## FePt(001)/AlP(100) interface
r²SCAN+rVV10 results
remark: this method failed a lab check: work of separation
work of separation (WoS): 2.85 J/m^2

## KF(100)/SrV₂O₆(001)
r²SCAN+rVV10 with HSE06 band edges results
band offset VBM(KF) − VBM(SrV₂O₆): -1.50 eV
band offset CBM(KF) − CBM(SrV₂O₆): 2.69 eV

## BiOCl(001)/LaCuO₂(011̄2)
r²SCAN+rVV10 with HSE06 band edges results
band offset VBM(BiOCl) − VBM(LaCuO₂): -2.08 eV
band offset CBM(BiOCl) − CBM(LaCuO₂): -2.54 eV

## monolayer WSeTe stacked on monolayer MoSe₂
r²SCAN+rVV10 results
adhesion energy: 17.8 meV Å⁻²
interlayer spacing: 3.73 Å
interface dipole energy: -0.123 eV

## hexagonal La(0001)/SrY₂O₄(101) interface
r²SCAN+rVV10 results
remark: this method failed a lab check: work of separation
work of separation (WoS): 1.19 J/m^2

## R-3m Pt2Te3(0001) on P63/mmc Ru(0001)
r²SCAN+rVV10 results
work of separation (WoS): 2.01 J/m^2
smallest cross-interface atomic separation: 2.57 Å
interfacial contact potential: -0.447 eV

## P-3m1 SnSe2(0001) on Pa-3 MgSe2(100)
r²SCAN+rVV10 with HSE06 band edges results
band offset VBM(SnSe₂) − VBM(MgSe₂): -0.361 eV
band offset CBM(SnSe₂) − CBM(MgSe₂): -1.76 eV

## WC(101̄1)/Nb(110) interface, lattice match 2
r²SCAN+rVV10 results
work of separation (WoS): 5.05 J/m^2
smallest cross-interface atomic separation: 2.29 Å
interfacial contact potential: -0.473 eV

## In₀.₇₅Al₀.₁₈₇₅Ga₀.₀₆₂₅As/In₀.₅Al₀.₅As₀.₇₅Sb₀.₂₅ on a (001) In₀.₈₇₅Al₀.₁₂₅As substrate
HSE06+SOC results
band offset CBM(In₀.₅Al₀.₅As₀.₇₅Sb₀.₂₅) − CBM(In₀.₇₅Al₀.₁₈₇₅Ga₀.₀₆₂₅As): 0.466 eV
band offset VBM(In₀.₇₅Al₀.₁₈₇₅Ga₀.₀₆₂₅As) − VBM(In₀.₅Al₀.₅As₀.₇₅Sb₀.₂₅): -0.0933 eV
computed bandgap of In₀.₇₅Al₀.₁₈₇₅Ga₀.₀₆₂₅As: 0.651 eV
computed bandgap of In₀.₅Al₀.₅As₀.₇₅Sb₀.₂₅: 1.02 eV

## Pnma NaMgF3(010) on Cm AlGa3N4(010) [wurtzite (11-20)]
r²SCAN+rVV10 with HSE06 band edges results
band offset VBM(NaMgF₃) − VBM(AlGa₃N₄): -4.25 eV
band offset CBM(NaMgF₃) − CBM(AlGa₃N₄): 1.62 eV

## tetragonal GeO₂(110) covered by V₃B₂(100)
r²SCAN+rVV10 with HSE06 band edges results
remark: this method failed a lab check: a barrier's change between two metals on one substrate
n-type Schottky barrier height: 0.247 eV
p-type Schottky barrier height: 3.50 eV

## hexagonal GaN(101̄0)/ZnSiO₃(100) interface
r²SCAN+rVV10 results
smallest cross-interface atomic separation: 1.89 Å

## Zr₃NbN (zirconium niobium nitride) in Pm3̄m, #221
r2SCAN results
formation enthalpy: -0.75 eV/atom

## MgF₂(100)/RbDyO₂(0001) interface
r²SCAN+rVV10 results
work of separation (WoS): 0.147 J/m^2
smallest cross-interface atomic separation: 3.04 Å
interface dipole potential: 1.01 eV

## Mg(101̄0)–1L-GaSe interface
r²SCAN+rVV10 with HSE06 band edges results
remark: this method failed a lab check: a barrier's change between two contacts, against spectra
n-type Schottky barrier height: 0.448 eV
p-type Schottky barrier height: 2.54 eV

## X2-yttrium orthosilicate
HSE06 results
computed minimum direct band gap: 6.51 eV
measured: optical gap 6.69 eV (8 K)

## LaY2BiTa2O12 in C2/c
r2SCAN results
density ρ: 7.59 g cm⁻³
decomposition energy ΔEd (compound minus competing phases): 33 meV/atom
energy of cohesion: 6.65 eV/atom

## Pmmn Cu3Sn(100) on Fm-3m Li3Sb(111)
r²SCAN+rVV10 results
smallest cross-interface atomic separation: 2.40 Å
interface dipole potential: 1.55 eV

## KF(100)/CaO₂(001)
r²SCAN+rVV10 with HSE06 band edges results
band offset VBM(KF) − VBM(CaO₂): -1.66 eV
band offset CBM(KF) − CBM(CaO₂): 1.63 eV

## hexagonal BN(0001)/AlF₃(0001) interface, lattice match 2
r²SCAN+rVV10 results
work of separation (WoS): 0.238 J/m^2
smallest cross-interface atomic separation: 2.78 Å
interface dipole potential: -0.0292 eV

## Pnma NiSi(001) on Pnma PtSi(101)
r²SCAN+rVV10 results
work of separation (WoS): 2.79 J/m^2
smallest cross-interface atomic separation: 2.29 Å
interfacial contact potential: -0.460 eV

## In₀.₅₆₂₅Ga₀.₄₃₇₅As/In₀.₅₆₂₅Al₀.₄₃₇₅P on a (001) InP substrate
HSE06+SOC results
band offset VBM(In₀.₅₆₂₅Ga₀.₄₃₇₅As) − VBM(In₀.₅₆₂₅Al₀.₄₃₇₅P): 0.531 eV
computed bandgap of In₀.₅₆₂₅Ga₀.₄₃₇₅As: 0.601 eV

## P63/mmc Co(0001) on R-3c AlF3(10-11)
r²SCAN+rVV10 with HSE06 band edges results
remark: this method failed a lab check: a barrier's change between two metals on one substrate
n-type Schottky barrier height: 3.97 eV
p-type Schottky barrier height: 6.78 eV

## TiIr₃(110)/SnO₂(110) interface
r²SCAN+rVV10 results
remark: this method failed a lab check: work of separation
work of separation (WoS): 2.13 J/m^2

## Fm-3m Ag(100) on Pm-3m KMgF3(100)
r²SCAN+rVV10 with HSE06 band edges results
remark: this method failed a lab check: a barrier's change between two metals on one substrate
n-type Schottky barrier height: 3.97 eV
p-type Schottky barrier height: 5.83 eV

## Fm-3m NaCl(110) on Im-3 IrP3(110), fit 2
r²SCAN+rVV10 with HSE06 band edges results
band offset VBM(NaCl) − VBM(IrP₃): -4.84 eV
band offset CBM(NaCl) − CBM(IrP₃): 1.15 eV

## In₀.₂₅Al₀.₃₁₂₅Ga₀.₄₃₇₅N/AlN on a (0001) Al₀.₃₁₂₅Ga₀.₆₈₇₅N substrate
HSE06+SOC results
remark: this method failed a lab check: barrier for holes
band offset VBM(In₀.₂₅Al₀.₃₁₂₅Ga₀.₄₃₇₅N) − VBM(AlN): 0.599 eV

## BaGeF₆(112̄0)/Cs₂SnCl₆(111)
r²SCAN+rVV10 with HSE06 band edges results
band offset VBM(BaGeF₆) − VBM(Cs₂SnCl₆): -2.35 eV
band offset CBM(BaGeF₆) − CBM(Cs₂SnCl₆): 2.28 eV

## SrMg₂Sb₂(0001) covered by FeSn(0001)
r²SCAN+rVV10 with HSE06 band edges results
remark: this method failed a lab check: a barrier's change between two metals on one substrate
n-type Schottky barrier height: 0.278 eV
p-type Schottky barrier height: 1.02 eV

## tetragonal silicon disulfide in I4̄2d, #122
G0W0 from r²SCAN results
computed minimum direct band gap (G0W0+SOC): 4.98 eV
computed ΔEg (direct minus fundamental, SOC-corrected G0W0): 0.13 eV

## MgF₂(101)/NbBO₄(110)
r²SCAN+rVV10 with HSE06 band edges results
band offset VBM(MgF₂) − VBM(NbBO₄): -3.08 eV
band offset CBM(MgF₂) − CBM(NbBO₄): 2.25 eV

## PbTi₃O₇ (lead titanium oxide) in P2₁/m, #11
an optimally tuned hybrid with spin-orbit coupling results
computed energy band gap: 3.48 eV